Simulation summary

Compound, Symmetry, System, Theory, Remark, Result, experimental value
MgSiO3, C2/m, "(001) biaxial strain, ε = +3%", DFT-PBEsol, -, maximum first-shell Mg–neighbour separation r_max 2.367 Å; out-of-plane strain normal to (001) -1.007 %, -
Sn2Ge2SeTe3, Cm, uniaxial [001] strain of +0.75%, DFT-r2SCAN, -, maximum first-shell Ge–neighbour separation r_max 3.417 Å, -
ZrHfO4, P-4m2, "(001) biaxial strain, ε = +1.2%", DFT-PBE, -, calculated band gap E_g 4.05 eV, -
NiRu5Ta2Ti2, P4mm, uniaxial [100] strain of -1.2%, PET-OMat-S (machine-learned potential), -, cell volume per atom 14.7 Å³/atom, -
LiCuS, F-43m, -, r²SCAN+D3(BJ), -, calculated direct band gap 1.472 eV, -
ZrGeSi2O8, Cmm2, -, MACE-MPA-0 (machine-learned potential), -, cell volume per atom 9.6 Å³/atom, -
LiHgAs3O6, R3, -, DFT (LDA), -, calculated band gap E_g 2.00 eV, -
Ba2AlTaO6, P4/mmm, at 12 GPa, PET-OMat-S (machine-learned potential), -, cell volume per atom 12.4 Å³/atom, -
Pt3S2Se4, C2/m, -, PBE+D3(BJ), -, unit-cell parameter a 6.417 Å; cell length b 11.12 Å; c-axis lattice parameter 4.812 Å; calculated density 9.340 g/cm³; average nearest-neighbor distance 2.458 Å; β (conventional cell) 90.36 °, -
NbTaAsP, Imm2, -, DFT-PBE, -, maximum first-shell As–neighbour separation r_max 2.624 Å, -
SnSi3Ge4, Amm2, -, DFT-PBE, -, unit-cell parameter a 4.068 Å; cell length b 8.152 Å; c-axis lattice parameter 11.53 Å; calculated density 4.288 g/cm³; average nearest-neighbor distance 2.457 Å; shortest Ge–X distance (X in the first shell) 2.409 Å, -
TaWO4, Cmmm, +1% biaxial strain in the (001) plane, DFT-PBE, -, unit-cell parameter a 7.125 Å; cell length b 7.169 Å; c-axis lattice parameter 2.770 Å; calculated density 10.07 g/cm³; average nearest-neighbor distance 2.027 Å; shortest Ta–X distance (X in the first shell) 2.050 Å, -
PtTiS4, P2/m, -, DFT-PBE, doubtful: it includes the strain energy of another functional's geometry, formation enthalpy -0.90 eV/atom, -
Co2TaTi, Pmm2, -, DFT-PBE, -, unit-cell parameter a 2.812 Å; cell length b 4.242 Å; c-axis lattice parameter 4.608 Å; calculated density 10.47 g/cm³; average nearest-neighbor distance 2.524 Å, -
RhFe3N, Pm-3m, "(111) biaxial strain, ε = -0.8%", DFT (LDA), -, cell volume per atom 10.1 Å³/atom, -
MgNaF3, Pm-3m, -, SevenNet-l3i5 (machine-learned potential), -, Voigt–Reuss–Hill shear modulus 41.29 GPa; Young's modulus (Voigt–Reuss–Hill average) 102.8 GPa; elastic stiffness constant C11 135.3 GPa; elastic stiffness constant C12 32.81 GPa; elastic stiffness constant C44 35.73 GPa; Poisson's ratio (Voigt–Reuss–Hill average) 0.244, "MgNaF3 (orthorhombic perovskite, Pnma): shear modulus = 46.7 GPa (single crystal, 298 K, isotropic average)"
Al, Fm-3m, -, revPBE, -, elastic stiffness constant C44 35.06 GPa, "C44 = 28 GPa (fcc, single crystal, 300 K, literature measurements)"
Zr2CaPbO6, P4/mmm, -, optB88-vdW, doubtful, electron effective mass m* 0.73 m_e, -
AlBN2, R3m, "(0001) biaxial strain, ε = -1%", DFT-PBE, without LO-TO splitting, highest Γ-point phonon frequency 1008 cm-1, -
CoAl, R-3m, -, DFT-PBEsol, -, mean density of states in a window of roughly ±0.2 eV centred on E_F 0.894 states/eV per atom; Fermi-surface average of v_F 3.467 10⁵ m/s; near-E_F spin polarization -26.82 %; maximum local spin moment 0.639 μB, -
NiPS3, C2/m, "(001) biaxial strain, ε = +1.5%", rVV10, -, cell volume per atom 19.3 Å³/atom, -
PdCo, R-3m, -, DFT-PBE, -, cell volume per atom 13.4 Å³/atom, -
In3Cu2, C2/m, -, DFT-r2SCAN, -, shortest In–X distance (X in the first shell) 2.721 Å; maximum first-shell In–neighbour separation r_max 2.768 Å, -
Ge2Fe2O5, P-3m1, -, PBE+U, -, mean density of states in a window of roughly ±0.2 eV centred on E_F 0.408 states/eV per atom; near-E_F spin polarization -44.38 %; maximum local spin moment 3.675 μB, -